r2SCAN meta-GGA gives BaAl5 (P6/mmm) a spin polarisation of the current, negative for the minority spin of 0.00 %, a lowest plasma frequency of any direction of 5.23 eV, a highest plasma frequency of any direction of 6.77 eV, a resistivity times mean free path of 13.1 10⁻¹⁶ Ω m², a resistivity times mean free path, along the best axis of 10.6 10⁻¹⁶ Ω m² and a resistivity times mean free path, along the worst axis of 14.9 10⁻¹⁶ Ω m².

r2SCAN meta-GGA gives zinc blende gallium(III) arsenide a volume of 22.7 Å³ per atom. As measured, it has a volume of 22.59 Å³/atom (diffraction).

a hydrogen-like model (on r2SCAN+rVV10's band mass) predicts that a gold-on-germanium substitution in orthorhombic germanium monosulfide (Pnma) (remark: a hydrogen-like estimate) has a defect's acceptor level, above the valence-band top of 0.05 eV and a defect's deepest level, from the nearer band edge of 0.05 eV.

a search for hops corrected in HSE06 (with a learned potential, which alone relaxed some or all structures) gives brannerite-type magnesium metavanadate a migration barrier for interstitial H in all three directions, by HSE06 of 0.916 eV.